First-principles data

Task: estimate the vdW-DF2 result for Li$_3$Sb (Pm-3n, #223).
Answer: atomic volume 18.8 A^3/atom
As measured, Li3Sb (Fm-3m) has a volume of 17.75 Å³/atom (diffraction).

Q: What does optPBE-vdW give for RbKCu$_2$Se$_2$ (P-3m1, #164)?
A: The Hill shear modulus is 22.10 GPa, the modulus of elasticity (Hill average) is 54.67 GPa, the c$_{11}$ is 87.10 GPa, the c$_{12}$ is 30.04 GPa and the c$_{13}$ is 13.73 GPa.

Q: What does DFT (PBEsol) give for LiCdAlTe$_3$ (Cm, #8)?
A: The low-frequency dielectric constant is 9.6.

Task: estimate the DFT (PBEsol) result for MnPt$_5$ (Cmmm, #65).
Answer: average DOS within approximately ±0.2 eV of the Fermi level 1.070 states/eV per atom, spin polarization near E$_F$ 23.83 %, Hill shear modulus 92.14 GPa, modulus of elasticity (Hill average) 246.9 GPa, largest local magnetic moment (spin contribution) 3.720 μ_B and ν$_H$ 0.340

Q: What does r2SCAN meta-GGA give for Ra$_2$TlTaO$_6$ (Fm-3m, #225)?
A: The ΔE$_f$ is -2.61 eV atom⁻¹.

Q: What does r2SCAN meta-GGA give for LaAuTe2 (C2/m)?
A: The frequency of the lowest Γ-point optical mode (negative values denote imaginary frequencies) is 21.45 cm⁻¹.

Task: estimate the DFT (PBEsol) result for Ca$_6$MgCd$_3$Al$_2$ (I4mm, #107).
Answer: atomic volume 26.5 A^3/atom

Task: estimate the HSE06 hybrid DFT result for LaFeGe$_3$ (I4mm, #107) (remark: without LO-TO splitting).
Answer: maximum zone-center phonon frequency (no LO-TO splitting) 312 cm⁻¹

Task: estimate the AM05 result for FeCo$_2$Ge (P4/mmm, #123).
Answer: magnetic moment 1.31 Bohr magnetons per atom
Experiment gives FeCo2Ge (Fm-3m) a saturation moment per atom of 1.525 μB (polycrystal, magnetometry).

Task: estimate the EAM (force field) result for Au$_4$Al$_3$ (I4/mmm, #139) (remark: doubtful: it relaxed to a cell whose proportions differ from the given one's by over 8%).
Answer: frequency of the lowest Γ-point optical mode (negative values denote imaginary frequencies) 40.52 cm⁻¹

Task: estimate the DFT-LDA result for Pd3In (Pm-3m).
Answer: average DOS within approximately ±0.2 eV of the Fermi level 0.811 states/eV per atom and mean Fermi speed 3.587 10⁵ m/s

Q: What does DFT (PBEsol) give for MgZnSe2 (R3m) (+3% biaxial strain in the (0001) plane, other dimensions held)?
A: The E$_{strain}$ is 15.81 meV per atom and the mean in-plane stress σ$_∥$ (positive = tensile) is 3.369 GPa.

Task: estimate the SevenNet-0 (machine-learned potential) result for WIr$_2$Ni (I4/mmm, #139).
Answer: bulk modulus B 286 GPa

Q: What does PET-OMAD-S (machine-learned potential) give for CdZn$_4$S$_3$Te$_2$ (R3m, #160) (biaxially strained by +1.5% in the (11-20) plane)?
A: The frequency of the lowest Γ-point optical mode (negative values denote imaginary frequencies) is 25.06 cm⁻¹.

Q: What does DFT (PBEsol) give for NaBeSb (P-6m2, #187)?
A: The atomic volume is 23.3 A^3/atom.
Measurements on NaBeSb (P63/mmc) find a volume of 23.10 Å³/atom (diffraction).

Q: What does HSE06 hybrid DFT give for KCuH$_2$ (C2/m, #12) ([001] axis strained uniaxially by +1%)?
A: The theoretical electronic band gap is 2.24 eV.

Task: estimate the AM05 result for NiGa$_2$Al$_6$ (P-62m, #189).
Answer: average DOS within approximately ±0.2 eV of the Fermi level 0.227 states/eV per atom

Q: What does DFT-LDA give for Ba$_4$SbCl$_5$ (Immm, #71)?
A: The CBM effective mass is 0.42 mₑ.

Task: estimate the r2SCAN meta-GGA result for BeMg$_3$TeS$_3$ (Cm, #8).
Answer: CBM effective mass 0.29 mₑ

Q: What does r2SCAN meta-GGA give for BaPbHgO$_2$Br$_2$ (Cm, #8)?
A: The ΔE$_f$ is -1.68 eV atom⁻¹.

Task: estimate the r2SCAN meta-GGA result for RbAlCl$_6$ (P1, #1).
Answer: ⟨ε$_∞$⟩ 2.372 and static refractive index n(0) averaged over directions 1.540

Task: estimate the HISS+SOC result for SrPtAuZn (R3m, #160).
Answer: atomic volume 22.9 A^3/atom

Q: What does r2SCAN meta-GGA give for Hg$_4$Se$_3$S (Amm2, #38) ([010] axis strained uniaxially by -4.5%)?
A: The E$_{strain}$ is 6.389 meV per atom and the σ$_{uniaxial}$ (tensile > 0) is -1.384 GPa.

Q: What does optPBE-vdW give for SrAgO$_2$ (P4/mmm, #123)?
A: The average DOS within approximately ±0.2 eV of the Fermi level is 0.167 states/eV per atom, the mean Fermi speed is 7.792 10⁵ m/s, the Hill shear modulus is 47.55 GPa, the modulus of elasticity (Hill average) is 122.2 GPa, the c$_{11}$ is 242.6 GPa and the c$_{12}$ is 100.6 GPa.

Task: estimate the DFT-LDA result for CuIn$_3$P$_2$Se$_2$ (P-4m2, #115).
Answer: ΔE$_f$ -0.32 eV atom⁻¹

Q: What does r2SCAN meta-GGA give for In$_4$GaAsSb$_4$ (Imm2, #44) (at a pressure of 3 GPa)?
A: The atomic volume is 30.8 A^3/atom.

Q: What does r2SCAN meta-GGA give for Zr$_3$TaSi$_4$ (Pm, #6)?
A: The atomic volume is 16.9 A^3/atom.

Task: estimate the PET-OMAD-S (machine-learned potential) result for CrB-type YGe (Cmcm) (+0.8% biaxial strain in the (001) plane) (remark: without LO-TO splitting).
Answer: maximum zone-center phonon frequency (no LO-TO splitting) 206 cm⁻¹

Task: estimate the HSE06 hybrid DFT result for InGa5As6 (P3m1).
Answer: CBM effective mass 0.06 mₑ

Task: estimate the r2SCAN meta-GGA result for MgCd$_4$Se$_2$Te$_3$ (R3m, #160) (remark: without LO-TO splitting).
Answer: maximum zone-center phonon frequency (no LO-TO splitting) 273 cm⁻¹

Task: estimate the r2SCAN meta-GGA result for Au5Ag (P-6m2).
Answer: electrical resistivity at 300 K 3.5 μΩ·cm

Task: estimate the DFT (PBEsol) result for TiAuAl (F-43m, #216).
Answer: CBM effective mass 0.60 mₑ